Simulation summary

DFT (r2SCAN) predicts that orthorhombic Pb$_2$SSe$_2$Sn$_2$Te (space group Pmm2, No. 25) has a theoretical band gap of 0.0 eV.
TASK predicts that monoclinic AsAu$_2$Cs$_3$KP (space group Pm, No. 6) (+2% equibiaxial strain in (001), other strain components zero) has a theoretical band gap of 1.7 eV.
HSE03 predicts that Ba2MgAl7 (space group P-4m2) has a theoretical band gap of 0.0 eV.
hybrid DFT (HSE06) gives tetragonal InO (space group I4/mmm, No. 139) a theoretical band gap of 1.6 eV.
DFT (r2SCAN) predicts that tetragonal BrClLi$_2$ (space group P-4m2, No. 115) (under 1 GPa) has a theoretical band gap of 6.0 eV.
DD-RSH-CAM gives GeSiC2 (space group P-6m2) a theoretical band gap of 2.3 eV.
rSCAN predicts that orthorhombic Si$_2$V (space group Fddd, No. 70) has a theoretical band gap of 0.0 eV. Measurements on Si2V (P6222) find a band gap of 0 eV (a metal, no gap).
r²SCAN0 predicts that rhombohedral BeCs$_4$Sb$_2$ (space group R-3m, No. 166) has a theoretical band gap of 2.4 eV.
TPSS gives WNi3Mg2 (space group P4/mmm) a theoretical band gap of 0.0 eV.
DFT (LDA) predicts that hexagonal Au$_3$BaGa$_2$ (space group P6/mmm, No. 191) (using the BaPd$_3$Ga$_2$ cell parameters) has a theoretical band gap of 0.0 eV.
RS-DDH gives monoclinic Nb$_2$O$_6$Sr (space group C2/m, No. 12) a theoretical band gap of 6.0 eV. Experiment gives Nb2O6Sr (P21/c) a band gap of 4.18 eV (powder, UV-vis diffuse reflectance absorption edge).
DFT (LDA) predicts that Ba2TlNbO6 (space group Fm-3m) has a theoretical band gap of 2.4 eV.
r²SCAN+rVV10 gives C2BrNO (space group P-1) (at 3 GPa) a theoretical band gap of 2.9 eV.
DD-PBE0+SOC predicts that tetragonal BeP$_4$Si$_2$Zn (space group I-4, No. 82) has a theoretical band gap of 1.9 eV.
r²SCAN+D3(BJ) gives monoclinic BeS$_2$Te$_2$Zn$_3$ (space group C2, No. 5) a theoretical band gap of 2.5 eV.
rVV10 gives triclinic F$_2$OSe (space group P1, No. 1) (under 2 GPa) a theoretical band gap of 3.5 eV.